DFT results

Calculations on In5Al3N4Sb4 (space group R3m, #160) with PBEsol yield a volume of 20.5 Å³/atom.
With HSE12, we obtain for MgCd3SeSTe2 (space group Pm, #6) a mean electron mass of 0.16 m_e.
Calculations on KSrRhF6 (space group P312, #149) ((11-20) biaxial strain, ε = +1%) with PBEsol yield a volume of 16.5 Å³/atom.
With BLYP, we obtain for Ba2HfZrP4 (space group P2/m, #10) a density of states within about 0.2 eV of the Fermi level of 0.145 states/eV per atom.
With r2SCAN+D3(BJ)-ATM, we obtain for Bi2STeCl2 (space group P3m1, #156) (remark: without LO-TO splitting) a top optical phonon of 248 cm-1.
With SevenNet-l3i5 (machine-learned potential), we obtain for ZrNiCuSi2 (space group I-4m2, #119) (-2.4% [100] uniaxial strain) a volume of 14.1 Å³/atom.
With MACE-MPA-0 (machine-learned potential), we obtain for BaLaPt4 (space group F-43m, #216) an energy of formation of -0.89 eV/atom.
Calculations on MnPd5 (space group P-62m, #189) with HSE06 (remark: not the ground state) yield a density of states within about 0.2 eV of the Fermi level of 0.523 states/eV per atom, a spin polarisation near the Fermi level of -59.20 %, a shear modulus (Hill average) of 48.64 GPa, a Young's modulus (Hill average) of 132.1 GPa, an elastic constant C11 of 228.5 GPa and an elastic constant C12 of 127.9 GPa.
With r2SCAN, we obtain for BaCuSnSb (space group Cmcm, #63) an energy of formation of -0.58 eV/atom.
With PET-MAD-S 1.6 (machine-learned potential), we obtain for SrAg2Zn2 (space group I4/mmm, #139) a volume of 21.6 Å³/atom.
Calculations on Sn3S5Te (space group P3m1, #156) with rVV10 yield a density of states within about 0.2 eV of the Fermi level of 0.240 states/eV per atom, a shear modulus (Hill average) of 15.56 GPa, a Young's modulus (Hill average) of 40.54 GPa, an elastic constant C11 of 88.37 GPa, an elastic constant C12 of 34.16 GPa and an elastic constant C13 of 18.48 GPa.
With PBEsol+D3(BJ), we obtain for MgCu2GeSeTe3 (space group Cm, #8) (remark: doubtful: the gap is so narrow that the bands may be crossed or inverted) a computed band gap of 0.04 eV.
With PET-OMat-S (machine-learned potential), we obtain for CrB-type YGe (remark: without LO-TO splitting) a top optical phonon of 203 cm-1.
With HSE12, we obtain for In3N2As (space group Cm) a volume of 18.8 Å³/atom.
With r2SCAN, we obtain for Mg2Zn3S3Se2 (space group R3m, #160) a density of 3.751 g/cm³, a mean distance to the nearest neighbour of 2.396 Å, a lattice constant a of 3.962 Å, a lattice constant c of 48.74 Å and a mean distance from the Mg site to its 4 nearest neighbours of 2.475 Å.
Calculations on Nb2Zn (space group P4/nmm, #129) with r2SCAN yield a volume of 17.0 Å³/atom.
Calculations on ditantalum silicide (Ta2Si) (space group P-3m1, #164) ((10-10) biaxial strain, ε = -2%) with HISS yield a density of states within about 0.2 eV of the Fermi level of 0.224 states/eV per atom, a mean Fermi velocity of 5.657 10⁵ m/s, an energy relative to the unstrained cell of 5.655 meV/atom and a mean in-plane stress, positive in tension of -3.212 GPa.
With HSE06, we obtain for CaYPt2 (space group P4/mmm, #123) a density of states within about 0.2 eV of the Fermi level of 0.412 states/eV per atom and a mean Fermi velocity of 6.689 10⁵ m/s.
With LDA, we obtain for MnIrTe (space group F-43m, #216) a net moment of 1.33 μB/atom.
With PET-OMat-S (machine-learned potential), we obtain for Nb2VCN2 (space group Cm, #8) an energy of formation of -0.85 eV/atom.
With PBEsol, we obtain for Li2AgBiF6 (space group R3, #146) an elastic constant C33 of 50.57 GPa, an elastic constant C44 of 16.17 GPa, a Poisson's ratio (Hill average) of 0.304, a longitudinal speed of sound in a polycrystal of 3.209 km/s, a transverse speed of sound in a polycrystal of 1.701 km/s and an elastic Debye temperature of 247.2 K.
Calculations on Sn2Pb2S3Se (space group Cm, #8) with LDA (remark: doubtful: it includes the strain energy of another functional's geometry) yield an energy of mixing from Pb4S3Se and Sn4S3Se in the C2/m structure of 3.136 meV/atom.
With r2SCAN, we obtain for Ag4Al (space group Immm, #71) an energy of formation of -0.02 eV/atom.
With PET-OMAD-S+D3(BJ) (machine-learned potential), we obtain for anatase hafnia (-1% [001] uniaxial strain) a volume of 13.6 Å³/atom. Experimentally, unstrained HfO2 (P21/c) has a volume of 11.53 Å³/atom (diffraction).